Simulation summary

Hg3Se2Br2 in C2/m was studied in r2SCAN+rVV10, where its volume equals 28.9 Å^3/atom. When it is measured, the volume is 28.79 Å³/atom (diffraction). cubic perovskite thallium manganese trichloride in Pm-3m was studied in PBE+D3 (remark: D3 may have made this false), where its a equals 5.034 Å. Experimentally, it has a = 5.02 Å (G0, cubic perovskite, 330 K).